DFT results

compound & symmetry & case & lab value & theory & remark & result \\
\hline
baddeleyite-type hafnium oxide & - & - & formation enthalpy -1145 kJ/mol (298 K, Barin thermochemical tables) & r2SCAN+rVV10, corrected for spin-orbit coupling & - & enthalpy of formation -3.86 eV atom⁻¹ \\
Mg$_{3}$N$_{4}$SiSr & I4$_{1}$/a, #88 & - & volume 12.40 Å³/atom (293 K, diffraction) & optB88-vdW & - & volume per atom 12.6 Å³/atom \\
half-Heusler MnPtSn & F$\bar{4}$3m, #216 & - & saturation moment per atom 1.17 μB (ground state) & vdW-DF-cx & - & total magnetic moment per atom 1.20 μB/atom \\
delta-molybdenum mononitride & P6$_{3}$mc, #186 & - & - & DFT-LDA & - & Mo spin moment 0.00 μB \\
EuCd2P2 & P-3m1 & - & - & GGA-PBEsol & - & enthalpy of formation -0.65 eV atom⁻¹ \\
BaMn$_{2}$P$_{2}$ & I4/mmm, #139 & - & a = 4.038, c = 13.065 Å (ThCr2Si2-type tetragonal, 300 K, powder XRD) & vdW-DF-cx & - & cell parameter a 3.754 Å; c 12.668 Å \\
AlB2-type yttrium diboride & - & - & a = 3.304, c = 3.846 Å (AlB2 type) & HSE & - & cell parameter a 3.286 Å; c 3.851 Å \\
Tl4PbTe3 & I4/mcm & on the r2SCAN+rVV10 structure & band gap 0.19 eV (tetragonal, single crystal, ellipsometry / UV-vis diffuse reflectance) & evGW0 & - & computed band-gap energy 0.59 eV \\
AlB2-type holmium diboride & - & - & a = 3.281, c = 3.811 Å (hexagonal) & HSE & - & cell parameter a 3.274 Å; c 3.815 Å \\
zircon dysprosium vanadate & - & on the r2SCAN structure & band gap 3.65 eV (powder, diffuse reflectance) & HSE & 4f levels left out & computed band-gap energy 4.47 eV \\
B19 TiPt & Pmma & - & a = 4.55 Å (powder, X-ray diffraction, on the paper's own axes) & r²SCAN & - & cell parameter a 4.594 Å; cell parameter along the b axis 2.774 Å; c 4.854 Å \\
CuMnO2 & C2/m & - & - & PBE+D3 & in its own antiferromagnetic order & total magnetic moment per atom 0.00 μB/atom \\
YNiAl2 & Cmcm & - & - & rev-vdW-DF2 & - & enthalpy of formation -0.68 eV atom⁻¹ \\
terbium indate & P6$_{3}$cm, #185 & - & a = 6.309, c = 12.307 Å (273 K, diffraction) & GGA-PBE & - & cell parameter a 6.377 Å; c 12.379 Å \\
silver molybdate & Fd$\bar{3}$m, #227 & - & highest zone-centre phonon 873 cm⁻¹ (powder, micro-Raman) & optB86b-vdW & without LO-TO splitting & highest phonon wavenumber at q = 0 (without LO–TO splitting) 830 cm-1 \\
monoclinic Al$_{13}$Fe$_{4}$ & - & - & - & r2SCAN+rVV10 & - & P-wave velocity 7.83 km s⁻¹; shear wave velocity 4.67 km s⁻¹; T$_{Debye}$ 636 K \\